First-principles data

MACE-MPA-0 (machine-learned potential) gives Co2PdNi6 (C2/m) a shear modulus (Hill average) of 96.75 GPa, a Young's modulus (Hill average) of 251.2 GPa, a Poisson's ratio (Hill average) of 0.298, a longitudinal speed of sound in a polycrystal of 6.037 km/s, a transverse speed of sound in a polycrystal of 3.237 km/s and an elastic Debye temperature of 476.6 K.

DFT (PBEsol) predicts that YNiSb (F-43m) has a theoretical smallest direct gap of 1.274 eV.

r2SCAN meta-GGA gives orthorhombic indium monosulfide a hole mass (harmonic mean over directions) of 0.530 m_e, a shear modulus (Hill average) of 20.04 GPa, a Young's modulus (Hill average) of 48.86 GPa, a Poisson's ratio (Hill average) of 0.219 and a longitudinal speed of sound in a polycrystal of 3.353 km/s.

DFT (PBEsol) gives Mg4S2SeTe (P-4m2) a bulk modulus of 49 GPa.

PET-MAD-S 1.6 (machine-learned potential) predicts that Cd4Mg3S6Se (R3m) has a formation energy of -1.16 eV/atom.

r2SCAN meta-GGA gives Cu7AuIn (Imm2) a lattice constant a of 3.643 Å, a lattice constant b of 8.095 Å, a lattice constant c of 8.097 Å, a density of 10.52 g/cm³ and a mean distance to the nearest neighbour of 2.554 Å.

PET-OMat-S+D3(BJ) (machine-learned potential) gives Be2BO3H (R-3c) (+1.5% biaxial strain in the (0001) plane) a volume of 9.7 Å³/atom.

rev-vdW-DF2 predicts that TaSeS (R3m) (R3m order with 40% unlike pairs) has a theoretical band gap of 0.00 eV. Experiment gives TaSeS (phase not stated) a band gap of 0 eV (a metal, no gap).

rVV10 predicts that Mn4Pd3Ni (I4/mmm) has a density of states within about 0.2 eV of the Fermi level of 0.531 states/eV per atom, a spin polarisation near the Fermi level of -47.26 %, a shear modulus (Hill average) of 42.61 GPa, a Young's modulus (Hill average) of 115.7 GPa, an elastic constant C11 of 197.8 GPa and an elastic constant C12 of 72.12 GPa.

PET-MAD-S 1.6 (machine-learned potential) gives Na2Li2CaBi2 (R-3m) a volume of 26.6 Å³/atom.

HISS predicts that FeSi2 (C2/m) has a volume of 11.6 Å³/atom. As measured, FeSi2 (P4/mmm) has a volume of 12.47 Å³/atom (diffraction).

DFT-LDA gives WIr5 (Amm2) a density of states within about 0.2 eV of the Fermi level of 0.795 states/eV per atom.

DFT-LDA gives VNi (Amm2) a density of states within about 0.2 eV of the Fermi level of 1.462 states/eV per atom.

DFT (PBEsol) gives Sc2CrPt9 (P4/mmm) a formation energy of -0.77 eV/atom.

PBEsol+DMFT gives Tl2RuCl2Br4 (C2/m) a largest lasting moment of a d shell in the paramagnet of 1.710 μB and a largest instantaneous moment of a d shell of 2.111 μB.

DFT (PBEsol) predicts that NiSeS (P213) has a volume of 15.3 Å³/atom.

r2SCAN meta-GGA gives La4PdO7 (C2/m) (-0.5% uniaxial strain along [001]) a volume of 15.4 Å³/atom. When unstrained La4PdO7 (C2/m) is measured, the volume is 15.51 Å³/atom (diffraction).

r2SCAN meta-GGA gives HfZrMo4O16 (C2/m) (+2% uniaxial strain along [100]) (remark: doubtful) an electron effective mass of 0.95 m_e.

HSE06 hybrid DFT predicts that PbTaNO2 (Imma) has a theoretical smallest direct gap of 1.820 eV and a hole mass (harmonic mean over directions) of 0.368 m_e.

r2SCAN meta-GGA gives Fe5BGe2 (I4/mcm) a density of 7.960 g/cm³, a mean distance to the nearest neighbour of 2.255 Å, a lattice constant a of 8.990 Å, a lattice constant c of 4.494 Å and a mean distance from the Ge site to its 10 nearest neighbours of 2.524 Å.

PBEsol+D3 gives C6H3F5O3Se (P-1) (at 1.5 GPa) a volume of 10.0 Å³/atom.

DFT-LDA gives LaMnNP (P4/nmm) (+3% biaxial strain in the (001) plane) a theoretical band gap of 0.00 eV.

HSE06 hybrid DFT gives Ba3Zn2Pb2Si2 (Cm) a formation energy of -0.43 eV/atom.

DFT (PBEsol) gives Cs2SnCl4I2 (I4/mmm) a formation energy of -1.42 eV/atom.

r2SCAN meta-GGA gives WIrCu (I4mm) (remark: doubtful: two programs disagree under PBEsol) an extinction coefficient at 193 nm of 2.854.

DFT-LDA predicts that BaSr3Au4Pb4 (C2/m) has a theoretical band gap of 0.00 eV.

PET-OMat-S+D3(BJ) (machine-learned potential) gives Au3VSSe3 (R3m) a shear modulus (Hill average) of 11.40 GPa, a Young's modulus (Hill average) of 30.67 GPa, an elastic constant C11 of 44.13 GPa, an elastic constant C12 of 22.69 GPa, an elastic constant C13 of 28.15 GPa and an elastic constant C33 of 54.48 GPa.

rev-vdW-DF2 predicts that ZrCrN2 (P-6) has a density of states within about 0.4 eV of the Fermi level of 0.486 states/eV per atom.

DFT-LDA gives InGa4P2N2Sb (Cm) (at 2.5 GPa) a density of states within about 0.2 eV of the Fermi level of 0.102 states/eV per atom.

RPA@r2SCAN predicts that WCu2Al (P4/mmm) has a formation energy of 0.08 eV/atom.

r2SCAN meta-GGA gives TiPt (P4/nmm) a density of 12.46 g/cm³, a mean distance to the nearest neighbour of 2.603 Å, a lattice constant a of 3.363 Å, a lattice constant c of 5.722 Å and a mean distance from the Pt site to its 14 nearest neighbours of 2.962 Å.

revTPSS gives VZrS2Se2 (P-3m1) (remark: doubtful: the average over energy may be far from the value at the Fermi level itself, and can even change the other way) a density of states within about 0.2 eV of the Fermi level of 0.327 states/eV per atom and a spin polarisation near the Fermi level of 66.55 %.